First-principles data

Experiment gives unstrained LiTaO3 (R3c) a volume of 10.57 Å³/atom (293 K, diffraction).
Q: What does r2SCAN+SOC give for LiNbO3-type LiTaO3 (+0.8% uniaxial strain along [0001])?
A: The volume is 11 Å³/atom.

Task: estimate the DFT-PBEsol result for ZnAl2ZrN4 (Pm) (at 6 GPa).
Answer: volume 12 Å³/atom

Q: What does DFT-PBEsol give for CuCo3 (P-6m2)?
A: The volume is 11 Å³/atom.

Q: What does PBE+U give for K2Ni2Nb4O13 (C2/m)?
A: The volume is 14 Å³/atom.

Q: What does EAM (force field) give for PtCu3 (R-3m)?
A: The volume is 12 Å³/atom.

Task: estimate the DFT-PBEsol result for PbSnSSe (P2/m).
Answer: volume 26 Å³/atom

Task: estimate the DFT-PBEsol result for SrTi2GeO6 (P4/mmm) (at 2 GPa).
Answer: volume 11 Å³/atom

Q: What does DFT-PBE give for YV3O6 (R3)?
A: The volume is 11 Å³/atom.

Task: estimate the DFT (LDA) result for Sn3CdZnSe5 (Cm).
Answer: volume 24 Å³/atom

Task: estimate the PBEsol+D3(BJ) result for NaClF2 (R-3m).
Answer: volume 15 Å³/atom

Task: estimate the MACE-MPA-0 (machine-learned potential) result for Ca2HgB2O6 (R-3m).
Answer: volume 13 Å³/atom

Q: What does DFT (r2SCAN) give for ordered PbS0.5Te0.5 (P4/nmm) (at 3 GPa)?
A: The volume is 29 Å³/atom.